We ran vdW-DF-C09 on a H_O center (site 3 of 3) in Cr2O11Ta2 [R-3m, No. 166] (1 in every 22 substituted) and found that its total spin magnetic moment of the cell is 0.969 μ_B.

When Al2CuNb [P4/mmm, No. 123] is calculated with WC, the density of states within about 0.4 eV of the Fermi energy is 0.290 states/eV per atom.

When PbSb2O6-type CaO6Sb2 is calculated with PBEsol, the atomic volume is 13.3 Å^3/atom. Experiment gives it a volume of 13.27 Å³/atom (294 K, diffraction).

We ran r²SCAN+rVV10 on a Sb_S center (site 3 of 3) in Pb6S5Se [Pmmm, No. 47] (1 in every 10 substituted) (remark: doubtful) and found that its total spin magnetic moment of the cell is 0.111 μ_B and its largest atomic spin magnetic moment is 0.033 μ_B.

We ran r²SCAN on a V_Se (q = 0) center in S5Se2Zn7 [Imm2, No. 44] (28-atom supercell, referenced to the pure elements) and found that its E_form is 3.96 eV.

When CsLiPbSe2 [C2/m, No. 12] is calculated with HSE03+SOC, the calculated band-gap energy is 1.81 eV.

We ran BEEF-vdW on an In_Fe center in Heusler Co2FeSi (1 in every 8 substituted) (remark: doubtful: it includes the strain energy of another functional's geometry) and found that its substitutional energy is 1.86 eV.

When Sn substituting for Sb in half-Heusler MgPdSb [F-43m] (5% Sn) is calculated with PBEsol, the density of states within about 0.4 eV of the Fermi energy is 0.390 states/eV per atom.

When C substituting for B in Pd2B [Pnnm] (1 in 8) is calculated with r²SCAN, the substitutional energy is 1.87 eV.

When a Cu4GaPt(11-20) slab [P-3m1, No. 164] (8.3-Å-thick slab) is calculated with PBEsol, the work function Φ is 4.94 eV.

When a 2D slab of NbReS4 [P-1, No. 2] (1-layer) is calculated with LDA, the work function Φ is 6.05 eV.

When an In3Se4(010) slab [C2/m, No. 12] (9.9-Å-thick slab) is calculated with LDA, the work function Φ is 4.80 eV.